First-principles data

compound & space group & case & method & remark & result & lab value \\
\hline
orthorhombic ScTe3Tl & Cmc2_1 & - & SOGGA11 & doubtful: the gap is so narrow that the bands may be crossed or inverted & theoretical energy band gap 0.05 eV & - \\
monoclinic Au9NiPt2 & C2/m & +3% (001) biaxial strain, out-of-plane dimension fixed & PET-OMat-S (machine-learned potential) & without LO-TO splitting & highest-frequency Γ mode without LO–TO splitting 154 cm⁻¹ & - \\
trigonal Ba2S3Sr & P-3m1 & - & DFT-PBEsol & - & C13 34.62 GPa; C33 76.72 GPa; C44 37.68 GPa; ν_H 0.254; speed of sound (longitudinal, polycrystalline) 4.517 km/s; speed of sound (shear waves, polycrystal) 2.595 km/s & - \\
SrCO3 & R3m & - & MACE-MPA-0 (machine-learned potential) & - & wavenumber of the lowest-lying optical phonon at the Brillouin zone centre (negative if imaginary) 48.35 cm⁻¹ & - \\
rhombohedral Al3As4In5Sb4 & R3m & - & PET-OMat-S (machine-learned potential) & without LO-TO splitting & highest-frequency Γ mode without LO–TO splitting 346 cm⁻¹ & - \\
monoclinic In2SSe5Y2 & Cm & -4.5% [001] uniaxial strain & vdW-DF3-opt2 & - & strain energy 9.107 meV/atom; uniaxial stress (+ tensile, − compressive) -2.096 GPa & - \\
cubic MnAl (manganese aluminum) & Pm-3m & - & SevenNet-0 (machine-learned potential) & without LO-TO splitting & highest-frequency Γ mode without LO–TO splitting 275 cm⁻¹ & - \\
CdN6 & C2 & +2.4% uniaxial strain along [100], other dimensions held & DFT-r2SCAN & - & strain energy 1.126 meV/atom; uniaxial stress (+ tensile, − compressive) 1.046 GPa & - \\
tetragonal TaTe4 (tantalum tetratelluride) & P4/mcc & [110], [001] shear strain component = +1.12% & optB88-vdW & - & strain energy 0.135 meV/atom; shear stress 0.131 GPa & - \\
monoclinic Ag2CdGeSeTe3 & Cm & - & DFT-r2SCAN & - & a-axis length 8.778 angstrom; b lattice parameter 8.893 angstrom; unit-cell edge length c 7.629 angstrom; ρ_calc 5.832 g cm⁻³; avg. NN distance r_NN 2.585 angstrom; lattice angle β of the conventional cell 124.4 ° & - \\
Mg3Hf3Cu3ZnIn2 & Imm2 & - & DFT-r2SCAN & - & density of states within about 0.4 eV of the Fermi energy 0.312 states/eV per atom; Voigt–Reuss–Hill shear modulus 42.67 GPa; aggregate Young's modulus Y (VRH) 111.4 GPa; highest phonon frequency at q = 0 for the cell used in the calculation 269.6 cm⁻¹; enthalpy of mixing ΔH_mix from the F-43m end members MgHfCuZn and MgHfCuIn -8.210 meV/atom; ν_H 0.306 & - \\
B1 calcium monoselenide & - & +1.5% [111] uniaxial strain & PBEsol on HSE06 bands + spin-orbit coupling & - & isotropically averaged electron mobility μ_e at room temperature 65.98 cm²/(V s); electron mobility along the stress direction at room temperature 65.80 cm²/(V s); average electron mobility perpendicular to the stress at room temperature 66.06 cm²/(V s); hole mobility μ_h at room temperature (averaged over directions) 41.60 cm²/(V s); 300 K mobility of holes in the loading direction 31.21 cm²/(V s); average hole mobility perpendicular to the stress at room temperature 46.80 cm²/(V s) & - \\
cubic AlY & Pm-3m & - & WC & - & density of states within about 0.4 eV of the Fermi energy 0.457 states/eV per atom & - \\
hexagonal CMo2V & P6_3/mmc & - & r2SCAN+D3(BJ) & - & ΔH_f 0.04 eV atom⁻¹ & - \\
tetragonal Al3As2P & I-4m2 & biaxial ε_∥ = +2%, (001) plane & SG4 & - & cell volume per atom 22.3 A^3/atom & - \\
tetragonal AuInPd2 & P4/mmm & - & DFT-PBEsol & - & theoretical energy band gap 0.00 eV & - \\
Cd4ZnHgSe6 & P1 & - & DFT-HSE06 & - & cell volume per atom 28.0 A^3/atom & - \\
AuAg2Zn & I-4m2 & - & WC & - & density of states within about 0.2 eV of the Fermi energy 0.269 states/eV per atom; ⟨v_F⟩ 13.23 10⁵ m/s & - \\
bct Si & I4/mmm & - & r2SCAN+rVV10 & - & theoretical energy band gap 0.33 eV & Si (Fd-3m): band gap = 1.11 eV (298 K) \\
MgZnO2 & P-4m2 & +2% biaxial strain in the (001) plane & HLE17 & - & theoretical energy band gap 3.22 eV & MgZnO2 (alloy, P63mc): band gap = 4.5 eV (film) \\
tetragonal Mo4Nb3Ta & P4/mmm & - & DFT-PBEsol & - & theoretical energy band gap 0.00 eV & - \\
Ca2AuN & R3m & - & DFT-PBEsol & - & wavenumber of the lowest-lying optical phonon at the Brillouin zone centre (negative if imaginary) 78.97 cm⁻¹ & - \\
tetragonal AlIr2YZr & I-4m2 & +2.4% axial strain along [001] at fixed cross-section & DFT-r2SCAN & - & avg. NN distance r_NN 2.759 angstrom; minimum distance from Al to its nearest neighbors 2.651 angstrom; maximum first-shell bond length around aluminum 2.921 angstrom & - \\
trigonal CdO6PbTe & P312 & - & DFT-PBEsol & doubtful & average high-frequency dielectric constant 5.171; n_avg (long-wavelength limit, mean over directions) 2.274 & - \\
monoclinic CdOSZn & Cc & - & DFT-r2SCAN & - & ΔH_f -1.11 eV atom⁻¹ & - \\
hexagonal CoCN2 (cobalt cyanamide) & P6_3/mmc & - & DFT (LDA) & without LO-TO splitting & highest-frequency Γ mode without LO–TO splitting 1971 cm⁻¹ & - \\
trigonal BaNb2O8Ti & P-3m1 & +3% axial strain along [11-20] at fixed cross-section & DD-r2SCANH & - & theoretical direct band gap 5.647 eV & - \\
tetragonal AgHf4Rh & P4/mmm & - & DFT-PBEsol & - & ΔH_f -0.37 eV atom⁻¹ & - \\
tetragonal Cd2MgS4Zn & P-42m & - & PET-OMat-S+D3(BJ) (machine-learned potential) & - & speed of sound (shear waves, polycrystal) 2.253 km/s; θ_D from elastic constants 265.7 K & - \\
orthorhombic In2S3 (diindium trisulfide) & Imm2 & +1% [100] uniaxial strain & DFT-r2SCAN & - & strain energy 0.495 meV/atom; uniaxial stress (+ tensile, − compressive) 0.619 GPa & - \\
trigonal F6GaNaSr & P312 & - & optB88-vdW & - & theoretical energy band gap 5.84 eV & - \\
LiO8 & P-1 & - & DFT (LDA) & - & cell volume per atom 9.2 A^3/atom & - \\